According to a Pourbaix diagram (r2SCAN, with tabulated energies of ions and oxides), orthorhombic magnesium silicon nitride (pH: 7) has a ΔG_pbx (pH 7, 1.23 V) of 3.07 eV atom⁻¹, a fraction of non-O, non-H atoms dissolved or released as gas at pH 7 and 1.23 V of 100 % and a volume ratio of oxygen-containing solid products to the parent phase at pH 7 and 1.23 V of 0.0. At the a Pourbaix diagram (r2SCAN, with tabulated energies of ions and oxides) level, Ag8Hg4CoGe3O16 [C2, No. 5] (pH: 7) shows a ΔG_pbx (pH 7, 1.23 V) of 0.20 eV atom⁻¹, a fraction of non-O, non-H atoms dissolved or released as gas at pH 7 and 1.23 V of 88 % and a volume ratio of oxygen-containing solid products to the parent phase at pH 7 and 1.23 V of 0.1. According to a Pourbaix diagram (r2SCAN, with tabulated energies of ions and oxides), Cu3PS4 (copper(I) tetrathiophosphate) [Pmn2_1, No. 31] (pH: 7) has a ΔG_pbx (pH 7, 1.23 V) of 4.39 eV atom⁻¹, a fraction of non-O, non-H atoms dissolved or released as gas at pH 7 and 1.23 V of 62 % and a volume ratio of oxygen-containing solid products to the parent phase at pH 7 and 1.23 V of 0.5. According to a Pourbaix diagram (r2SCAN, with tabulated energies of ions and oxides), cubic barium zirconium oxide [Pm-3m, No. 221] (pH: 7) has a ΔG_pbx (pH 7, 1.23 V) of 0.23 eV atom⁻¹, a fraction of non-O, non-H atoms dissolved or released as gas at pH 7 and 1.23 V of 50 % and a volume ratio of oxygen-containing solid products to the parent phase at pH 7 and 1.23 V of 0.5. At the a Pourbaix diagram (r2SCAN, with tabulated energies of ions and oxides) level, Cu2ZnSiTe2Se2 [C2, No. 5] (pH: 7) shows a ΔG_pbx (pH 7, 1.23 V) of 3.25 eV atom⁻¹, a fraction of non-O, non-H atoms dissolved or released as gas at pH 7 and 1.23 V of 50 % and a volume ratio of oxygen-containing solid products to the parent phase at pH 7 and 1.23 V of 0.6. At the a Pourbaix diagram (r2SCAN, with tabulated energies of ions and oxides) level, Ba15SnTe8O40 [P1, No. 1] (pH: 7) shows a ΔG_pbx (pH 7, 1.23 V) of 0.25 eV atom⁻¹, a fraction of non-O, non-H atoms dissolved or released as gas at pH 7 and 1.23 V of 96 % and a volume ratio of oxygen-containing solid products to the parent phase at pH 7 and 1.23 V of 0.0. At the a Pourbaix diagram level, Nb3SeI3Br4 [P3m1, No. 156] (pH: 7) shows a ΔG_pbx (pH 7, 1.23 V) of 2.32 eV atom⁻¹, a fraction of non-O, non-H atoms dissolved or released as gas at pH 7 and 1.23 V of 73 % and a volume ratio of oxygen-containing solid products to the parent phase at pH 7 and 1.23 V of 0.4. At the a Pourbaix diagram (r2SCAN, with tabulated energies of ions and oxides) level, MgZr2N [R-3m, No. 166] (pH: 7) shows a ΔG_pbx (pH 7, 1.23 V) of 6.37 eV atom⁻¹, a fraction of non-O, non-H atoms dissolved or released as gas at pH 7 and 1.23 V of 50 % and a volume ratio of oxygen-containing solid products to the parent phase at pH 7 and 1.23 V of 1.0. According to a Pourbaix diagram (r2SCAN, with tabulated energies of ions and oxides), WRh5 [Cmmm] (pH: 7) has a ΔG_pbx (pH 7, 1.23 V) of 3.02 eV atom⁻¹, a fraction of non-O, non-H atoms dissolved or released as gas at pH 7 and 1.23 V of 17 % and a volume ratio of oxygen-containing solid products to the parent phase at pH 7 and 1.23 V of 1.9. According to a Pourbaix diagram (r2SCAN, with tabulated energies of ions and oxides), VB2O4 [C2/c, No. 15] (pH: 7) has a ΔG_pbx (pH 7, 1.23 V) of 0.62 eV atom⁻¹, a fraction of non-O, non-H atoms dissolved or released as gas at pH 7 and 1.23 V of 100 % and a volume ratio of oxygen-containing solid products to the parent phase at pH 7 and 1.23 V of 0.0. At the a Pourbaix diagram (r2SCAN, with tabulated energies of ions and oxides) level, Ca3HfSi2O9 [P21/c] (pH: 7) shows a ΔG_pbx (pH 7, 1.23 V) of 0.16 eV atom⁻¹, a fraction of non-O, non-H atoms dissolved or released as gas at pH 7 and 1.23 V of 67 % and a volume ratio of oxygen-containing solid products to the parent phase at pH 7 and 1.23 V of 0.3. At the a Pourbaix diagram (r2SCAN, with tabulated energies of ions and oxides) level, ferroelectric orthorhombic zirconium(IV) oxide (pH: 7) shows a ΔG_pbx (pH 7, 1.23 V) of 0.00 eV atom⁻¹, a fraction of non-O, non-H atoms dissolved or released as gas at pH 7 and 1.23 V of 0.00 % and a volume ratio of oxygen-containing solid products to the parent phase at pH 7 and 1.23 V of 0.0.